Calculated properties

PET-MAD-S 1.6 (machine-learned potential) gives Ta3V3GaGe in R3, no. 146 a volume of 15.3 Å³/atom.

PBEsol gives CdZnMn4O8 in F222, no. 22 (-1.5% biaxial strain in the (001) plane) a volume of 11.1 Å³/atom.

PBE gives YLiOTe in P3m1 a volume of 21.5 Å³/atom.

PBE+D3(BJ) predicts that GeO2 (germania) in Ima2, no. 46 has a volume of 19.0 Å³/atom. In experiments on GeO2 (P42/mnm), the volume is 9.26 Å³/atom (diffraction).

RPBE gives A-lanthana a volume of 17.1 Å³/atom. Experiment gives La2O3 (Ia-3) a volume of 18.62 Å³/atom (diffraction).

rev-vdW-DF2 gives AlN (aluminum nitride) a volume of 10.5 Å³/atom. As measured, it has a volume of 10.43 Å³/atom (diffraction).

PBE predicts that NiPt in P-6m2, no. 187 has a volume of 13.6 Å³/atom.

PBE gives SrN2 in I4/mmm a volume of 15.6 Å³/atom.

PBE gives YCoAs in P63/mmc a volume of 18.4 Å³/atom.

rigid-ion Morse (force field) predicts that Cu2MgSiO4 in P-3m1, no. 164 has a volume of 11.0 Å³/atom.

LDA predicts that Sr2HfSnO6 in P4/mmm, no. 123 has a volume of 13.2 Å³/atom.

PBEsol predicts that TiMo3Co8 in P-4m2, no. 115 (+2% biaxial strain in the (001) plane) has a volume of 11.9 Å³/atom.

PBE gives ordered Si0.5Sn0.5 in Cm, no. 8 (+2% biaxial strain in the (001) plane) a volume of 28.8 Å³/atom.

PBEsol gives Ge5Si in Imm2, no. 44 (+0.5% biaxial strain in the (001) plane) a volume of 22.6 Å³/atom.

SevenNet-l3i5 (machine-learned potential) gives PbHfS3 in Pnma, no. 62 (-1% uniaxial strain along [010]) a volume of 24.7 Å³/atom. Experiment gives unstrained PbHfS3 (Pnma) a volume of 23.40 Å³/atom (diffraction).

PBE predicts that PbTi2SnSe6 in P4/mmm, no. 123 has a volume of 25.0 Å³/atom.

LDA gives GeAs2S2Te2 in R3m (at 1.5 GPa) a volume of 21.5 Å³/atom.

rigid-ion Morse (force field) predicts that 2H-copper scandium oxide in P63/mmc, no. 194 has a volume of 12.7 Å³/atom. In the lab, it shows a volume of 12.78 Å³/atom (200 K, diffraction).

PBEsol predicts that Ga5AlP4As2 in Cm has a volume of 21.0 Å³/atom.

LDA gives As2O5 in Fdd2 (+1.2% biaxial strain in the (100) plane) a volume of 14.2 Å³/atom. As measured, unstrained As2O5 (P212121) has a volume of 12.07 Å³/atom (diffraction).

PBEsol gives MoAg in Cmmm, no. 65 (-3% uniaxial strain along [100]) a volume of 15.8 Å³/atom.

PET-MAD-S 1.6 (machine-learned potential) gives TiGeO4 in Cmmm, no. 65 (-1% biaxial strain in the (100) plane) a volume of 9.7 Å³/atom.

PBEsol predicts that CoNi2GeSi2 in Pm, no. 6 has a volume of 11.7 Å³/atom.

PBE+D3(BJ) predicts that 3R-molybdenum disulphide has a volume of 17.2 Å³/atom. Measurements on it find a volume of 17.68 Å³/atom (diffraction).